Simulation summary

We ran PET-OMat-S (machine-learned potential) on Ag2CdSiSe2Te2 (Pc) and found that its energy of formation is -0.26 eV/atom. We ran HSE06 on In₃AlGa₂P₃Sb₃ (P31m) (P31m ordering, 33% unlike pairs) and found that its volume is 27.3 Å³/atom. We ran PET-OMat-S (machine-learned potential) on the La-Ni-Al compound LaNi₄Al₃ (R3̄m) and found that its elastic constant C44 is 34.53 GPa, its Poisson's ratio (Hill average) is 0.327, its longitudinal speed of sound in a polycrystal is 5.125 km/s, its transverse speed of sound in a polycrystal is 2.600 km/s and its elastic Debye temperature is 350.0 K. When Sr₂CdZnO₂S₂ (P3m1) is calculated with HSE06, the theoretical band gap is 3.19 eV. In experiments on unstrained BiO2 (C2/c), the volume is 13.98 Å³/atom (diffraction). We ran HSE06 on BiO2 (C2/c) (+3% biaxial strain in the (100) plane) and found that its volume is 15.5 Å³/atom. We ran HSEsol on Ti₃SiB (Cmcm) (under an applied pressure of 2 GPa) and found that its theoretical band gap is 0.00 eV. When ZrNi₂P₂ (zirconium nickel phosphide) (I4/mmm) is calculated with WC, the density of states within about 0.2 eV of the Fermi level is 0.378 states/eV per atom. We ran PBEsol on MnNi5Ga6 (Immm) (-1% biaxial strain in the (001) plane) (remark: not the ground state) and found that its net moment is 0.13 μB/atom.